{"compound": "trigonal Na2LiRhH6", "space_group": "P-3m1, trigonal", "method": "HSE12s", "calculated band gap Eg [eV]": 3.99}
{"compound": "MgGeO3 ilmenite", "method": "HSE06@PBE", "calculated band gap Eg [eV]": 5.72, "observed": "MgGeO3 (Pbca): optical gap 5.68 eV (polycrystal, 295 K, diffuse reflectance)"}
{"compound": "Sn2SiGe3", "space_group": "Imm2", "method": "LDA", "calculated band gap Eg [eV]": 0.00}
{"compound": "tetragonal SrTe3", "space_group": "P4/mbm, tetragonal", "method": "PBEsol+D3", "remark": "doubtful: the cell's symmetry or starting geometry may have kept it from a lower structure", "calculated band gap Eg [eV]": 0.76}
{"compound": "monoclinic Sn2Pt2S6TeSe", "space_group": "Cm, monoclinic", "method": "BEEF-vdW", "calculated band gap Eg [eV]": 1.03}
{"compound": "Sr2ZnO2Br2", "space_group": "C2/m", "system": "-1% biaxial strain in the (100) plane", "method": "HSE06", "calculated band gap Eg [eV]": 5.14}
{"compound": "hexagonal Cd5Ag", "space_group": "P-6m2, hexagonal", "method": "vdW-DF", "calculated band gap Eg [eV]": 0.00}
{"compound": "orthorhombic CoBiS", "space_group": "Pmn21, orthorhombic", "system": "+1.5% biaxial strain in the (010) plane", "method": "r²SCAN", "calculated band gap Eg [eV]": 0.00}
{"compound": "cubic Zr6PdIn", "space_group": "Pm-3, cubic", "method": "HSE12", "calculated band gap Eg [eV]": 0.00}
{"compound": "orthorhombic PbCdS2", "space_group": "Pmn21, orthorhombic", "system": "at 1 GPa", "method": "HSE06", "calculated band gap Eg [eV]": 0.93}
{"compound": "Y2O2Se", "space_group": "P-3m1", "system": "-1% uniaxial strain along [11-20]", "method": "ωB97X", "calculated band gap Eg [eV]": 7.78}
{"compound": "monoclinic In4SiO8", "space_group": "C2/m, monoclinic", "method": "DD-RSH-CAM", "calculated band gap Eg [eV]": 4.17}
{"compound": "SrTa2S5O", "space_group": "Cm", "method": "PBEsol", "calculated band gap Eg [eV]": 1.24}
{"compound": "LiCa2AsO", "space_group": "P4/mmm", "method": "CAM-B3LYP", "calculated band gap Eg [eV]": 3.83}
{"compound": "Pt2Ga2Al", "space_group": "P-3m1", "system": "on the lattice of Ni2Ga2Al", "method": "LDA", "calculated band gap Eg [eV]": 0.00}
{"compound": "triclinic PI3", "space_group": "P-1, triclinic", "method": "HSE06+D3(BJ)", "calculated band gap Eg [eV]": 2.62}
{"compound": "monoclinic Ag2PbO2", "space_group": "C2/c, monoclinic", "system": "+1.2% biaxial strain in the (010) plane", "method": "r²SCAN+rVV10", "calculated band gap Eg [eV]": 1.47}
{"compound": "tetragonal BeZn2CdTe4", "space_group": "P-42m, tetragonal", "method": "MGGAC", "calculated band gap Eg [eV]": 2.58}
{"compound": "Li3WO3F3", "space_group": "R3", "method": "r²SCAN", "calculated band gap Eg [eV]": 5.13}
{"compound": "monoclinic SbS2", "space_group": "C2/m, monoclinic", "system": "-1% biaxial strain in the (001) plane", "method": "HSE06+D3(BJ)", "calculated band gap Eg [eV]": 1.00}
{"compound": "BaIn2Te4", "space_group": "Cccm", "method": "r²SCANh+SOC", "calculated band gap Eg [eV]": 1.60}
{"compound": "tetragonal Ba3Sc2O6", "space_group": "I4/mmm, tetragonal", "method": "HSE06", "calculated band gap Eg [eV]": 3.44}
{"compound": "orthorhombic Ba3SrHf4O12", "space_group": "Amm2, orthorhombic", "system": "+1.2% biaxial strain in the (001) plane", "method": "vdW-DF3-opt1", "calculated band gap Eg [eV]": 3.77}
{"compound": "tetragonal AgInGeS4", "space_group": "I-4, tetragonal", "method": "evGW0@r²SCAN", "calculated band gap Eg [eV]": 2.94}